Simulation summary

Calculations on Ge5Si3 (P3m1) (uniaxially strained by +3.6% along [1-100], zero transverse strain) with Tersoff (force field) yield a frequency of the lowest Γ-point optical mode (negative values denote imaginary frequencies) of 71.13 1/cm.

Calculations on Li7MnAs4 (P-42m) with MACE-MPA-0 (machine-learned potential) yield a ΔEf of -0.50 eV atom⁻¹.

Calculations on CoPdSi2 (P21) with optB86b-vdW (remark: doubtful: it includes the strain energy of another functional's geometry) yield a ΔEf of -0.40 eV atom⁻¹.

With GGA-PBEsol, we obtain for a 2D form of MgC12 (lattice parameters set to CdC12 values) an average nearest-neighbor distance of 1.603 angstrom, a thickness between the outermost atoms of 7.056 angstrom and an average Mg-site bond length (30 nearest neighbors) of 4.185 angstrom.

Calculations on ZnTlGaO4 (R3m) with vdW-DF-cx yield an effective mass of electrons of 0.11 m_0.

Calculations on PbGe2C3 (P3m1) (lattice parameters set to PbSi2C3 values) with GGA-PBEsol yield a frequency of the lowest Γ-point optical mode (negative values denote imaginary frequencies) of 73.22 1/cm.

With Stillinger-Weber (force field), we obtain for Hg5Se4Te (I-4m2) (remark: without LO-TO splitting) a highest Γ-point phonon frequency of 213 1/cm.

With GGA-PBE, we obtain for IrPtGeSi (Pm) (+3% equibiaxial strain in (001)) a DOS within ~0.2 eV of EF of 0.191 states/eV per atom, a ΔE vs. the undeformed cell of 23.70 meV per atom and an average in-plane stress (σxx + σyy)/2 (tensile > 0) of 7.685 GPa.

With PW91, we obtain for Ga4Sb3Bi (P1) (Cm ordering, 42% unlike pairs) (remark: doubtful: it includes the strain energy of another functional's geometry) a relative energy E_rel (reference: Pm ordering) of 0.634 meV per atom.

Calculations on WC (P63mc) with r²SCAN yield a crystal density of 12.92 g cm⁻³, an average nearest-neighbor distance of 1.978 angstrom, an a of 3.122 angstrom, a unit cell dimension c of 5.966 angstrom and an average C-site bond length (4 nearest neighbors) of 2.042 angstrom. When WC (P-6m2) is measured, the density is 15.63 g/cm³ (given as specific gravity).

Calculations on HfS2 (hafnium disulfide) (P63mc) with optB86b-vdW yield a theoretical band gap of 1.11 eV. Measurements on HfS2 (CdI2-type layered hexagonal, P-3m1) find a band gap of 2.01 eV (single crystal, 300 K, optical absorption).

With DFT-LDA, we obtain for Y2CoGa8 (P4/mmm) (+2.4% equibiaxial strain in (110)) an atomic volume of 17.4 A^3/atom.

With r2SCAN+D3(BJ), we obtain for AlCu2InO4 (P-3m1) an arithmetic mean of the Voigt and Reuss shear moduli of 52.44 GPa, an isotropic Young's modulus in the Voigt–Reuss–Hill (VRH) scheme of 141.9 GPa, a second-order elastic constant C11 of 216.6 GPa, a second-order elastic constant C12 of 92.48 GPa and a second-order elastic constant C13 of 112.8 GPa.

With AM05, we obtain for TiO2 (titanium dioxide) (P42/nmc) (lattice parameters set to HfO2 values) a hole conductivity effective mass (directional harmonic mean) of 1.241 m_0. As measured, unstrained TiO2 (anatase, I41/amd) has a hole mass of 0.8 m_e.

Calculations on Cu2ZnSnS4 (I-42m) with GGA-PBE yield an atomic volume of 20.5 A^3/atom. As measured, Cu2ZnSnS4 (I-4) has a volume of 20.02 Å³/atom (293 K, diffraction).

Calculations on anti-PbCl2-type cesium selenide (input space group Pnma, No. 62) with GGA-PBE (remark: doubtful: it includes the strain energy of another functional's geometry) yield a ΔEf of -1.05 eV atom⁻¹.